Calculated properties

rock-salt scandium monoselenide [Fm-3m] | DFT (PBEsol) | cell parameter a 5.393 Å | density ρ 5.249 g/cm^3 | average nearest-neighbour interatomic distance 2.696 Å | minimum distance between any two atoms 2.696 Å; vs experiment: a = 5.437 Å (diffraction)
LGSe(11-20) surface [R3m], 12.2 Å thick film | DFT (PBEsol) (remark: doubtful: it includes the strain energy of another functional's geometry) | γ_surf 0.24 J/m²
3R-MoSSe, two-dimensional structure, thickness of 2 layers | DFT-LDA (remark: doubtful) | EA 4.95 eV
MgZn3S2Se2 [P3m1], neutral Se interstitial, 32-atom cell | DFT (PBE) | calculated largest spacing between adjacent energy levels near the Fermi level 1.475 eV | calculated HOMO-LUMO gap 1.475 eV
ZrSn3Se8 [P-3m1] | DFT-LDA (remark: doubtful: it includes the strain energy of another functional's geometry) | ΔEf -0.52 eV atom⁻¹
L12 Fe₃Al [Pm-3m], neutral Fe_Al, 32-atom simulation cell | DFT (PBEsol) | mean outward NN displacement Δr around the defect -0.003 Å | largest displacement of a host atom 0.003 Å
ordered In₀.₅Ga₀.₅AlO₃ [Cm], Zn_Al (6-fold site), substitution level 1/6 | DFT (PBE) | ΔE_sub 5.48 eV
ordered HgIn₀.₅Ga₁.₅Se₄ [C2] | DFT-LDA (remark: doubtful: it includes the strain energy of another functional's geometry) | enthalpy of mixing ΔH_mix from the I-4 end members HgIn₂Se₄ and HgGa₂Se₄ 4.674 meV atom⁻¹
ordered HfSnSe₁.₅S₂.₅ [Cm], two-dimensional structure, 1L | MACE-MPA-0+D3(BJ) (machine-learned potential) | cleaving energy 0.43 J/m²
In₃P₂As [C222], neutral V_P (site 1 of 3), 24-atom simulation cell | HSEsol | calculated largest spacing between adjacent energy levels near the Fermi level 0.671 eV | calculated HOMO-LUMO gap 0.000 eV
LaYO3 [P21/m], (010) surface, 3.8 Å film | DFT (r2SCAN) | VBM depth below vacuum 4.80 eV
GaCo₃Ti₂ [P6₃/mmc] | DFT (PBE) | density of states within about 0.4 eV of the Fermi energy 1.289 states/eV per atom
NbAs [I41md], (100) surface, 5.2 Å film | MACE-MPA-0 (machine-learned potential) | γ_surf 2.06 J/m²
β-SrSi2 [I41/amd], (100) surface, 4.4 Å film | DFT (PBEsol) | γ_surf 0.93 J/m²
Au₃K₃Sb₂ [R-3m] | HSE06@PBE | calculated largest spacing between adjacent energy levels near the Fermi level 1.388 eV | calculated HOMO-LUMO gap 1.388 eV
ZnHgTe2 [P-4m2] | PBEsol+D3(BJ)-ATM | atomic volume 30.0 Å³ per atom
Ag4AuCuSn6 [R-3] | PET-OMAD-S (machine-learned potential) | atomic volume 21.8 Å³ per atom
LiInS2, (11-20) film, about 8 Å thick (on the ordered crystal's own axes), with Te for the outermost S | DFT (r2SCAN) | EA 3.80 eV
silver bifluoride [R-3m] | HSE06@PBE | calculated Eg (direct) 3.538 eV
As2FeAlO6 [R3m] | DFT (PBE) | atomic volume 12.7 Å³ per atom
NbTaO₅ [Pmm2], neutral Ta_Nb, 28-atom simulation cell | HSE06@PBE | calculated largest spacing between adjacent energy levels near the Fermi level 4.038 eV | calculated HOMO-LUMO gap 4.038 eV
fcc rhodium metal, neutral Nᵢ, relative to the pure elements, supercell of 27 atoms | DFT (PBE) (remark: doubtful: it includes the strain energy of another functional's geometry) | energy of formation 2.40 eV
Ta₂NbTi₂C₅ [Cm] | DFT (r2SCAN) | density of states within about 0.4 eV of the Fermi energy 0.297 states/eV per atom
PtFe₃, thin (111)-oriented layer, ≈11-Å-thick layer | DFT (PBEsol) | net magnetization 2.12 μ_B/atom